{"formula": "MgZnO2", "sg": "Cm", "case": "+2% uniaxial strain along [100]", "xc": "HSE06@PBE", "calculated lowest direct bandgap [eV]": 3.581, "experiment": "MgZnO2 (alloy, P63mc): band gap 4.5 eV (film)"}
{"formula": "LuPtCu4", "sg": "F-43m", "xc": "r2SCAN meta-GGA", "remark": "doubtful: it includes the strain energy of another functional's geometry", "ΔHf [eV atom⁻¹]": -0.4}
{"formula": "Nb2CN", "sg": "P4/mmm", "xc": "DFT (PBEsol)", "average DOS within approximately ±0.4 eV of the Fermi level [states/eV per atom]": 0.411}
{"formula": "L10 GaMn", "sg": "P4/mmm, no. 123", "xc": "DFT (PBE)", "average DOS within approximately ±0.2 eV of the Fermi level [states/eV per atom]": 0.486, "⟨vF⟩ [10⁵ m/s]": 5.016, "spin polarization ratio near the Fermi energy [%]": -29.57, "maximum spin magnetic moment on a single atom [μ_B]": 2.575}
{"formula": "Ge9Si", "sg": "I-4m2, no. 119", "xc": "DFT (PBEsol)", "cell volume per atom [Å^3/atom]": 22}
{"formula": "In5PAs2Sb2", "sg": "R3m, no. 160", "case": "+1% (0001) biaxial strain", "xc": "DFT (PBE)", "strain along the (0001) plane normal [%]": -0.567}
{"formula": "Cr4C3N", "sg": "Pm-3m, no. 221", "xc": "r2SCAN meta-GGA", "remark": "not the ground state", "average DOS within approximately ±0.2 eV of the Fermi level [states/eV per atom]": 0.354, "spin polarization ratio near the Fermi energy [%]": 55.55, "maximum spin magnetic moment on a single atom [μ_B]": 2.125}
{"formula": "CuYLaO4", "sg": "Aem2, no. 39", "case": "-1.2% (010) biaxial strain", "xc": "MACE-MPA-0 (machine-learned potential)", "total energy per atom referenced to zero strain [meV per atom]": 2.732, "average in-plane stress (σxx + σyy)/2 (tensile > 0) [GPa]": -2.767}
{"formula": "Ni4V5Si4", "sg": "I4/m, no. 87", "xc": "DFT (PBE)", "ΔHf [eV atom⁻¹]": -0.5}
{"formula": "OsPAs", "sg": "Pmn21, no. 31", "xc": "GW (G0W0@PBE)", "calculated band gap [eV]": 1.0}
{"formula": "InAgS2", "sg": "R3m, no. 160", "xc": "DFT (PBEsol)", "ΔHf [eV atom⁻¹]": -0.4}
{"formula": "InGa3Se3S", "sg": "P3m1", "case": "at 2 GPa", "xc": "PET-OMat-S+D3(BJ) (machine-learned potential)", "remark": "without LO-TO splitting", "highest-frequency Γ mode without LO–TO splitting [1/cm]": 321}
{"formula": "Te2SnO6", "sg": "P21/c, no. 14", "xc": "MACE-MPA-0 (machine-learned potential)", "remark": "without LO-TO splitting", "highest-frequency Γ mode without LO–TO splitting [1/cm]": 730}
{"formula": "β-GaS", "sg": "P63/mmc", "case": "started as P63/mmc", "xc": "PBE+D3(BJ)", "length of lattice vector a [Å]": 3.591, "c-axis lattice parameter [Å]": 15.45, "mass density [g cm⁻³]": 3.920, "mean nearest-neighbor separation [Å]": 2.341, "minimum distance from Ga to any other atom [Å]": 2.341, "experiment": "a = 3.585 Å (GaS type), density 3.86 g/cm³ (hexagonal (lamellar))"}
{"formula": "Pb4SSe3", "sg": "Pmmm, no. 47", "xc": "DFT (PBEsol)", "ΔHf [eV atom⁻¹]": -0.5}
{"formula": "Ti2SrBaO6", "sg": "Pm, no. 6", "case": "under biaxial strain of +2.4% in the (100) plane, other dimensions fixed", "xc": "rVV10", "effective mass of electrons [m_0]": 0.72}